{"formula": "HfPbO4", "sg": "No. 47", "xc": "r²SCAN", "volume [Å³/atom]": 13.2}
{"formula": "B7P4Sb3", "sg": "No. 160", "xc": "GGA-PBEsol", "volume [Å³/atom]": 14.2}
{"formula": "BaPt2BAs", "sg": "No. 107", "xc": "PET-OMat-S (machine-learned potential)", "volume [Å³/atom]": 20.5}
{"formula": "Ca2CdO3", "sg": "Immm", "xc": "r²SCAN", "volume [Å³/atom]": 14.3}
{"formula": "V2MoO8", "sg": "No. 35", "case": "-1% uniaxial strain along [001]", "xc": "CHGNet 0.3.0 (machine-learned potential)", "volume [Å³/atom]": 13.6, "lab value": "unstrained V2MoO8 (Cmm2): volume = 13.18 Å³/atom (diffraction)"}
{"formula": "SiO2", "sg": "P21", "case": "at 16 GPa", "xc": "r²SCAN", "volume [Å³/atom]": 10.8, "lab value": "SiO2 (P3121) at ambient pressure: volume = 12.62 Å³/atom (diffraction)"}
{"formula": "gallium(III) sulfide", "sg": "No. 8", "xc": "PET-MAD-S 1.6 (machine-learned potential)", "volume [Å³/atom]": 24.1, "lab value": "Ga2S3 (Cc): volume = 21.34 Å³/atom (294 K, diffraction)"}
{"formula": "Ti2AgAl3", "sg": "R-3m", "xc": "SevenNet-0 (machine-learned potential)", "volume [Å³/atom]": 16.6}
{"formula": "orthorhombic perovskite lanthanum indate", "xc": "r²SCAN", "volume [Å³/atom]": 14.1, "lab value": "volume = 13.97 Å³/atom (295 K, diffraction)"}
{"formula": "BeHgS2", "sg": "No. 8", "xc": "N12", "volume [Å³/atom]": 18.7}
{"formula": "ordered Hf0.75Zr0.25N", "sg": "No. 47", "xc": "r²SCAN", "volume [Å³/atom]": 11.7}
{"formula": "rocksaline MgMoN2", "xc": "GGA-PBEsol", "volume [Å³/atom]": 9.6, "lab value": "volume = 9.68 Å³/atom (298 K, diffraction)"}
{"formula": "CaSnSi2O7", "sg": "No. 5", "xc": "rigid-ion Morse (force field)", "volume [Å³/atom]": 12.3}
{"formula": "SnCl3", "sg": "C2/m", "case": "at 6 GPa", "xc": "r²SCAN+D3(BJ)", "remark": "doubtful: the cells may differ in a second way, such as a distortion that only some of them made, so their differences needn't come from the stated change", "volume [Å³/atom]": 23.4}
{"formula": "ordered ZnGe0.5Si0.5N2", "sg": "No. 82", "case": "-3% biaxial strain in the (001) plane", "xc": "GGA-PBEsol", "volume [Å³/atom]": 10.4}
{"formula": "yavapaiite-type BaGeP2O8", "sg": "No. 12", "xc": "CHGNet 0.3.0+D3(BJ) (machine-learned potential)", "volume [Å³/atom]": 13.1, "lab value": "volume = 12.95 Å³/atom (293 K, diffraction)"}